r2SCAN+rVV10 run on TlNpH2F8 (P-1) finished: energy separation to the next valence band of the same spin = 0.36 eV, energy distance to the opposite-spin VBM = 1.02 eV
r2SCAN+rVV10 run on CaICl (Pnma, orthorhombic) finished: mean Bader effective charge QB of Ca = 1.56 e, mean Bader effective charge QB of I = -0.75 e, mean Bader effective charge QB of Cl = -0.81 e
r²SCAN run on SmGa2 (P6/mmm, hexagonal) finished: atomic volume = 21.7 Å^3/atom [experiment: volume 21.66 Å³/atom (diffraction)]
r2SCAN+rVV10 run on Sr2CdUS5 (Cmc21) finished: mean Bader effective charge QB of Sr = 1.55 e, mean Bader effective charge QB of Cd = 0.87 e, mean Bader effective charge QB of U = 2.09 e, mean Bader effective charge QB of S = -1.21 e